Computed values

Compound & Space group & System & Functional & Result & measured \\
\hline
Hf$_3$GeO$_8$ & P$\bar{4}$3m & - & r²SCAN & incompressibility 255 GPa & - \\
lanthanum yttrium oxide (LaYO$_4$) & Cm & lattice fixed to that of LuYO$_4$ & HSE & calculated E$_g$^dir 5.758 eV & - \\
Ca3PBr3 & Pm-3m & - & PET-MAD-S 1.6 (machine-learned potential) & isotropic aggregate V$_P$ 4.788 km s⁻¹; transverse elastic wave velocity in the polycrystal 2.881 km s⁻¹; Θ$_D$ (elastic) 309.2 K & - \\
In3GaAsSb3 & R3m & - & BLYP & atomic volume 35.5 A^3/atom & - \\
Sc3AlN & Cmmm & - & HSE & mean density of states in a window of roughly ±0.2 eV centred on E$_F$ 0.432 states/eV per atom & - \\
InGaS2 & R3m & +1% uniaxial strain along [0001], other dimensions held & r²SCAN+D4 & calculated E$_g$^dir 1.593 eV & - \\
Pb2CdS2Se & Cm & +3% biaxial strain in the (001) plane & SevenNet-l3i5 (machine-learned potential) & E(ε) − E(0) 8.316 meV/atom; direction-averaged in-plane stress σ$_{ip}$ (positive for tension) 1.512 GPa & - \\
calcium manganese phosphide (CaMn$_2$P$_2$) & P$\bar{3}$m1 & uniaxial strain ε = +1.5% along [0001] & r²SCAN & mean density of states in a window of roughly ±0.2 eV centred on E$_F$ 0.651 states/eV per atom; spin polarisation near the Fermi level -13.03 %; highest spin moment of any atom 3.011 μ_B; E(ε) − E(0) 1.304 meV/atom; uniaxial tensile stress (negative in compression) 1.541 GPa & unstrained CaMn2P2 (P-3m1): ordered moment 4.2 μB (single crystal, for Mn, 6 K, single-crystal neutron diffraction) \\